Computed values

[PBE] FeP4 (C2/c): conduction-band effective mass = 0.90 m₀
[r²SCAN] Pd2CuGa (I4/mmm): D_calc = 10.50 g/cm³, cohesive energy of the solid = 4.23 eV atom⁻¹, N(E_F) = 0.234 per eV per atom
[the Bethe-Salpeter equation (on r²SCAN's bands)] GaAsH2Cl2 (Pmmn): BSE-calculated electron–hole binding energy of the lowest-lying spin-singlet exciton = 0.768 eV, energy offset ΔE of the lowest optically bright exciton from the lowest singlet state = 4 meV, total oscillator strength per unit volume of the lowest-energy bright exciton = 5.05 per nm³, oscillator strength f of the lowest-energy bright exciton, maximized over light polarization = 15.2 per nm³, singlet–triplet energy gap ΔE_ST = 200.1 meV
[r²SCAN] La2Cu2Cl (P-6m2): formation energy from the elements = -0.87 eV atom⁻¹
[r²SCAN, of the electrons alone, at long wavelengths] cadmium diarsenide (I4_122): birefringence = 0.322, index of refraction = 3.530 [experiment: size of the birefringence = 0.36 (at 1300 nm, optically positive, infrared dispersion of the refractive indices)]
[r²SCAN+rVV10] ordered Ga0.75Al0.25 (Cm): largest plasma energy ħω_p along any direction = 6.21 eV, largest minus smallest principal plasma frequency = 4.11 eV
[PBEsol] NbBS (P-3m1): logarithmically averaged phonon energy ħω_log = 29.2 meV, intrinsic London penetration depth = 85 nm, intrinsic coherence length ξ_0 = 1009 nm, λ⟨ω²⟩ = 583 meV²
[r²SCAN] TlBiTi2O6 (R3m): magnetic moment per atom = 0.00 μ_B/atom
[HSE06] Tl9SbTe3S3 (P1): computed E_g^dir = 1.02 eV, computed band gap with SOC = 0.68 eV
[r²SCAN+rVV10] HfGeTe3 (P2_1/m): volume = 30.7 Å^3/atom
[r²SCAN+rVV10] KBr2Cl (P4/mmm): magnetic moment per atom = 0.00 μ_B/atom
[r²SCAN] BaAl6Ge2 (P4/mmm): spectral width of the hyperbolic region = 0.14 eV, CIE 1976 a,b chroma = 6, CIE 1976 lightness (L*) = 82, redness (a*) = 5, colour coordinate b* = -4, smallest eigenvalue of the plasma frequency tensor = 3.38 eV
[Boltzmann transport at a constant relaxation time (r²SCAN's bands fitted to HSE06's, with spin-orbit coupling)] Rb2Ni3S4 (Fmmm), temperature: 600, bands: hse06, doping: 21: S (n-type, 10²¹ cm⁻³, 600 K, constant τ) = -133 μV/K, conductivity mass for n-type doping of 10²¹ cm⁻³ at 600 K = 1.44 m₀, complexity factor N_v*K* for n-type doping of 10²¹ carriers/cm³ at 600 K = 2.4, maximum n-type power factor at 600 K (τ = 10 fs) = 37.0 μW/(cm K²), (S²σ)_max for electron doping along the highest-PF axis (CRTA, τ = 10 fs, T = 600 K) = 44.0 μW/(cm K²), thermoelectric power factor (PF) anisotropy ratio, best/worst axis, with electron doping optimized for the best axis (T = 600 K) = 1.6
[HSE06] WMo2Te2O15 (P1): magnetic moment per atom = 0.00 μ_B/atom
[HSE06] CaPbTe2 (P4/mmm): computed energy band gap = 1.39 eV
[r²SCAN] CaCo2B2 (Fddd): spectral width of the hyperbolic region = 0.00 eV, CIE 1976 a,b chroma = 10, CIE 1976 lightness (L*) = 77, redness (a*) = -1, colour coordinate b* = 10, smallest eigenvalue of the plasma frequency tensor = 1.64 eV
[r²SCAN] NaHoTi2O6 (Pmn2_1): volume = 10.9 Å^3/atom
[HSE06] CsPdBr3 (C2/m): computed E_g^dir = 2.57 eV
[r²SCAN] Nb3GeH (P42/mmc): D_calc = 8.21 g/cm³, decomposition energy (negative if stable) = 74 meV per atom, cohesive energy of the solid = 5.45 eV atom⁻¹, N(E_F) = 0.28 per eV per atom
[r²SCAN+rVV10] Bi2MoO6 (Aea2): formation energy from the elements = -1.80 eV atom⁻¹
[G0W0 with spin-orbit coupling] Ba2NF (R-3m): computed energy band gap = 2.07 eV
[PBE] Li2Zn2Ge (I4_1/amd): volume = 16.7 Å^3/atom
[r²SCAN] sodium metatantalate (R3c): high-frequency dielectric constant = 4.60, min. optical phonon freq. (Γ point) = 77 1/cm, maximum zone-center phonon frequency with LO-TO splitting = 953 1/cm, average frequency ω_avg of the polar lattice vibrations = 108 1/cm
[linear response in PBEsol] Au4PbSb3 (Imm2): λ_e-ph = 0.58
[PBEsol, fully quasi-harmonic] B1 dysprosium monoarsenide: mean linear thermal expansion coefficient at 300 K (full QHA, PBEsol) = 10.2 ppm/K
[r²SCAN] KHfF5 (Cmce): volume = 14.4 Å^3/atom
[r²SCAN] TiSb2O5 (Pbcn): magnetic moment per atom = 0.00 μ_B/atom
[r²SCAN+rVV10] CsAgCl2 (Cmcm): volume = 29.0 Å^3/atom [experiment: volume = 29.84 Å³/atom (diffraction)]
[PBEsol] Nb2TcAl (Fm-3m): volume = 16.0 Å^3/atom
[r²SCAN] Zn7Al (R-3m): volume = 14.8 Å^3/atom
[PBEsol, quasi-harmonic to first order] CuZr2S4 (Fd-3m): PBEsol coefficient of linear thermal expansion (CLTE) at 300 K, averaged over the three axes = 7.9 ppm/K, linear thermal expansivity α averaged from 300 K to 1000 K using the PBEsol functional = 8.8 ppm/K, PBEsol Grüneisen parameter γ at 300 K = 1.22, (∂P/∂T)_V at 300 K from PBEsol = 2.36 MPa/K
[PBEsol] Pt3C2O2 (P-31m), wavelength: 1064, thickness: 10: smallest eigenvalue of the plasma frequency tensor = 0.03 eV, intermediate principal plasma energy normalized to the largest = 1, reflectivity at 1064 nm = 67 %, quasi-static Q_LSPR (−ε_1/ε_2) at 1064 nm = 1.07, CIE 1976 lightness (L*) = 67, redness (a*) = 4